Calculations on Cd_{Li} in layered LiCoO2 [R-3m] (1-in-7 replacement) with GGA-PBEsol yield a unit cell dimension a of 2.860 Å, a length of lattice vector c of 14.28 Å, an average nearest-neighbor distance at the 6-coordinate dopant site of 2.210 Å and a change in average atomic volume of 6.795 %. Calculations on Bi on the W site (site 3 of 4) in W$_{4}$Se$_{7}$Te [No. 6] (12.5% Bi-doped) with r²SCAN+D3(BJ) yield a unit cell dimension a of 5.917 Å, a length of lattice vector b of 3.368 Å, a length of lattice vector c of 13.39 Å, an average nearest-neighbor distance at the 6-coordinate dopant site of 2.849 Å and a change in average atomic volume of 4.918 %. With GGA-PBE, we obtain for Li2CuS2 [Pmm2] a unit cell dimension a of 3.810 Å, a length of lattice vector b of 3.810 Å and a length of lattice vector c of 5.899 Å. With GGA-PBE, we obtain for N substituting for O (site 1 of 4) in Ca2WMoO8 [C2] (6.25% N) a unit cell dimension a of 11.47 Å, a length of lattice vector b of 6.592 Å, a length of lattice vector c of 4.975 Å, a mean dopant–nearest-neighbour distance of 1.849 Å and a change in average atomic volume of 1.320 %. With PBE+D3(BJ), we obtain for Te substituting for Se (site 5 of 7) in Sn4SSe7 [P3m1] (1 in 21) a unit cell dimension a of 3.831 Å, a length of lattice vector c of 23.96 Å, an average nearest-neighbor distance at the 3-coordinate dopant site of 2.901 Å and a change in average atomic volume of 0.875 %. Calculations on Ga3SbS4 [I4/mmm] with GGA-PBE yield a unit cell dimension a of 5.468 Å, a length of lattice vector c of 10.87 Å, a density of 4.690 g/cm³, a nearest-neighbor distance averaged over all atoms of 2.710 Å and a min. internuclear distance of 2.691 Å. Calculations on O on the P site (next to 1 Si and 3 Zn) in ZnSiP$_{2}$ [No. 160] (1 in every 14 substituted) with GGA-PBEsol yield a unit cell dimension a of 3.730 Å, a length of lattice vector c of 18.21 Å, an average nearest-neighbor distance at the 4-coordinate dopant site of 2.047 Å and a change in average atomic volume of -3.342 %. With GGA-PBE, we obtain for Cd on the Mg site in β′-AgMg (1 in every 16 substituted) a unit cell dimension a of 3.336 Å, an average nearest-neighbor distance at the 8-coordinate dopant site of 2.929 Å and a change in average atomic volume of 0.256 %. With GGA-PBEsol, we obtain for Bi on the Sb site (4-fold site) in AgLaSb$_{2}$ [No. 129] (25% Bi-doped) a unit cell dimension a of 4.420 Å, a length of lattice vector c of 10.61 Å, an average nearest-neighbor distance at the 4-coordinate dopant site of 2.927 Å and a change in average atomic volume of 1.508 %. Calculations on Se on the N site (site 1 of 2) in phenacite-type Ge$_{3}$N$_{4}$ (1 in every 16 substituted) with GGA-PBEsol yield a unit cell dimension a of 8.280 Å, a length of lattice vector c of 3.146 Å, an average nearest-neighbor distance at the 3-coordinate dopant site of 2.354 Å and a change in average atomic volume of 6.280 %. Calculations on Cl on the Br site in NiBrI [No. 160] (1 in every 8 substituted) with PBE+D3(BJ) yield a unit cell dimension a of 3.774 Å, an average nearest-neighbor distance at the 3-coordinate dopant site of 2.482 Å and a change in average atomic volume of -0.694 %. With GGA-PBE, we obtain for S on the F site in CuCaF$_{4}$ [No. 140] (1 in every 16 substituted) a unit cell dimension a of 5.577 Å, a length of lattice vector c of 10.57 Å, a mean dopant–nearest-neighbour distance of 2.136 Å and a change in average atomic volume of 4.233 %. Calculations on a (0001) slab of Cu$_{2}$Co (t$_{film}$ ≈ 13 Å, surface ∥ parent {111}_cubic) with GGA-PBE yield a unit cell dimension a of 2.520 Å, a nearest-neighbor distance averaged over all atoms of 2.520 Å and a vertical distance between the top and bottom atoms of 10.49 Å. With GGA-PBE, we obtain for Mg on the Sc site in AlGaScN$_{3}$ [No. 156] (1 in every 4 substituted) a unit cell dimension a of 3.034 Å, a length of lattice vector c of 7.396 Å, an average nearest-neighbor distance at the 6-coordinate dopant site of 2.205 Å and a change in average atomic volume of -1.050 %. Calculations on Mo$_{2}$TaSbN$_{2}$ [No. 99] with GGA-PBEsol yield a unit cell dimension a of 3.083 Å, a length of lattice vector c of 8.373 Å, a density of 10.91 g/cm³, a nearest-neighbor distance averaged over all atoms of 2.247 Å and a min. internuclear distance of 2.109 Å. With r²SCAN, we obtain for a Ge substitutional (site 2 of 2) in Si-XII (1 in every 32 substituted) a unit cell dimension a of 9.441 Å, a length of lattice vector c of 5.665 Å, an average nearest-neighbor distance at the 4-coordinate dopant site of 2.431 Å and a change in average atomic volume of 0.392 %. Calculations on Ga$_{2}$NP [No. 156] with GGA-PBEsol yield a unit cell dimension a of 3.503 Å and a length of lattice vector c of 5.839 Å. With r²SCAN, we obtain for Au on the Mg site (site 2 of 2) in high-temperature clinoenstatite (MgSiO$_{3}$) [No. 15] (1 in every 8 substituted) a unit cell dimension a of 10.18 Å, a length of lattice vector b of 8.935 Å, a length of lattice vector c of 5.347 Å, an average nearest-neighbor distance at the 6-coordinate dopant site of 2.304 Å and a change in average atomic volume of 4.364 %. Calculations on In on the Si site (next to 1 Co, 3 Si and 3 V) in Co$_{2}$VSi$_{6}$ [No. 164] (1 in every 24 substituted) with GGA-PBE yield a unit cell dimension a of 3.669 Å, a length of lattice vector c of 10.76 Å, an average nearest-neighbor distance at the 7-coordinate dopant site of 2.684 Å and a change in average atomic volume of 1.906 %. With GGA-PBE, we obtain for GaInAsSb [No. 160] a unit cell dimension a of 4.380 Å, a length of lattice vector c of 21.45 Å, a density of 5.330 g/cm³, a nearest-neighbor distance averaged over all atoms of 2.591 Å and a min. internuclear distance of 2.500 Å. Calculations on MnP2O6 [P-31m] with GGA-PBEsol yield a unit cell dimension a of 4.510 Å and a length of lattice vector c of 4.669 Å. With LDA, we obtain for V$_{2}$TaN$_{3}$ [No. 187] a unit cell dimension a of 2.785 Å and a length of lattice vector c of 8.070 Å. Calculations on P on the Se site (site 2 of 2) in Al$_{4}$TeSe$_{2}$S [No. 156] (1 in every 8 substituted) with PBE+D3(BJ) yield a unit cell dimension a of 3.786 Å, a length of lattice vector c of 15.86 Å, an average nearest-neighbor distance at the 3-coordinate dopant site of 2.328 Å and a change in average atomic volume of -1.911 %. With GGA-PBEsol, we obtain for Li substituting for Na in NaCaHSiO4 [P21] (1 in 4) a unit cell dimension a of 5.375 Å, a length of lattice vector b of 6.973 Å, a length of lattice vector c of 5.421 Å, an average nearest-neighbor distance at the 6-coordinate dopant site of 2.343 Å and a change in average atomic volume of -1.461 %. With PBE+D3(BJ), we obtain for I on the Se site (site 2 of 2) in VW$_{3}$S$_{4}$Se$_{4}$ [No. 187] (8.33% I-doped) a unit cell dimension a of 3.218 Å, a length of lattice vector c of 24.63 Å, an average nearest-neighbor distance at the 3-coordinate dopant site of 2.748 Å and a change in average atomic volume of 0.573 %. With GGA-PBE, we obtain for ferroelectric TaLiO$_{3}$ a unit cell dimension a of 5.192 Å and a length of lattice vector c of 13.92 Å. Experimentally, TaLiO3 (R3c) has a = 5.154, c = 13.776 Å (ferroelectric rhombohedral R3c, 300 K, hexagonal setting, neutron powder diffraction). With GGA-PBE, we obtain for Bi on the Te site (next to 2 Mn and 2 Zn) in Zn$_{2}$MnTe$_{3}$ [No. 8] (1 in every 18 substituted) a unit cell dimension a of 7.656 Å, a length of lattice vector b of 13.23 Å, a length of lattice vector c of 4.367 Å, an average nearest-neighbor distance at the 4-coordinate dopant site of 2.748 Å and a change in average atomic volume of 0.180 %. Calculations on WTaTi$_{2}$N$_{4}$ [No. 156] with GGA-PBEsol yield a unit cell dimension a of 2.876 Å and a length of lattice vector c of 11.09 Å. With GGA-PBEsol, we obtain for Cu$_{2}$SrAs$_{2}$ [No. 139] a unit cell dimension a of 4.142 Å, a length of lattice vector c of 10.78 Å, a density of 6.546 g/cm³, a nearest-neighbor distance averaged over all atoms of 2.608 Å and a min. internuclear distance of 2.450 Å. In the lab, Cu2SrAs2 (I4/mmm) shows a = 4.272, c = 10.2 Å (ThCr2Si2-type tetragonal, 300 K, powder XRD). With GGA-PBEsol, we obtain for Bi on the Te site (2-fold site) in Hg$_{2}$CdTe$_{3}$ [No. 5] (8.33% Bi-doped) a unit cell dimension a of 7.740 Å, a length of lattice vector b of 4.546 Å, a length of lattice vector c of 10.21 Å, an average nearest-neighbor distance at the 2-coordinate dopant site of 2.799 Å and a change in average atomic volume of 0.067 %. Calculations on Cl substituting for O (site 1 of 4) in LaYTa2O8 [P2] (12.5% Cl) with GGA-PBE yield a unit cell dimension a of 5.508 Å, a length of lattice vector b of 6.856 Å, a length of lattice vector c of 5.228 Å, a mean dopant–nearest-neighbour distance of 2.498 Å and a change in average atomic volume of 17.36 %. Calculations on S on the P site (next to 3 Ga and 1 In) in Ga$_{5}$InP$_{3}$As$_{3}$ [No. 6] (1 in every 6 substituted) with GGA-PBEsol yield a unit cell dimension a of 6.935 Å, a length of lattice vector b of 4.004 Å, a length of lattice vector c of 9.745 Å, an average nearest-neighbor distance at the 4-coordinate dopant site of 2.512 Å and a change in average atomic volume of 1.489 %.